First-principles data

PBEsol+DMFT run on magnesium tin cobalt fluoride MgSnCoF6 (P312, #149), (11-20) face, 8.0-Å-thick slab finished: calculated bandgap energy = 5.31 eV
HISS run on Mg3ZnO4 (Cm) finished: calculated bandgap energy = 5.28 eV
DFT-HSE06 run on bismuth aluminum oxide BiAlO3 (Pcca, #54) finished: calculated bandgap energy = 3.54 eV
r2SCAN+SOC run on Sc2HfZn6 intermetallic (P6/mmm, #191), (10-10) face, 6.4-Å-thick slab finished: calculated bandgap energy = 0.00 eV
DFT-r2SCAN run on mitrofanovite Pt3Te4 finished: calculated bandgap energy = 0.00 eV; vs expt.: band gap = 0 eV (trigonal layered mitrofanovite, metallic, no gap)
WC run on lead sulfide PbS2 (Pnnm, #58) finished: calculated bandgap energy = 0.49 eV
DFT-r2SCAN run on MgScIr2Ga2 intermetallic (P-3m1, #164), (11-20) face, 6.5-Å-thick slab finished: calculated bandgap energy = 0.00 eV
HSE06+D3(BJ) run on hafnium zirconium tin sulfide Hf2Zr2SnS10 (C2/m, #12), 2D sheet, 2-layer-thick film finished: calculated bandgap energy = 1.75 eV
HSEsol run on Mn3Co4Ga intermetallic (I4/mmm, #139), (100) face, 4.0-Å-thick slab finished: calculated bandgap energy = 0.00 eV
DFT-HSE06 run on BaMg2AuSi (I4mm) finished: calculated bandgap energy = 0.00 eV
DFT (LDA) run on Ti5In2Bi (I4/mmm), (100) surface, 8.4 Å film finished: calculated bandgap energy = 0.00 eV
DD-RSH-CAM run on bismuth lanthanum aluminum oxide Bi2LaAlO6 (R3, #146) finished: calculated bandgap energy = 4.61 eV
DD-RSH-CAM run on strontium zinc mercury oxide Sr2ZnHgO4 (P2/m, #10) finished: calculated bandgap energy = 5.43 eV
HSE06+D3 run on Al4Se3SCl4 (P3m1, #156) finished: calculated bandgap energy = 4.68 eV
HSE12s run on Ta6Mo intermetallic, (10-11)-oriented film, roughly 8 Å in thickness, a {653} face of the cubic parent, outermost tantalum substituted with hafnium finished: calculated bandgap energy = 0.00 eV
rVV10 run on Ni2SeS3 (P-3m1), sheet, 2 layers finished: calculated bandgap energy = 0.00 eV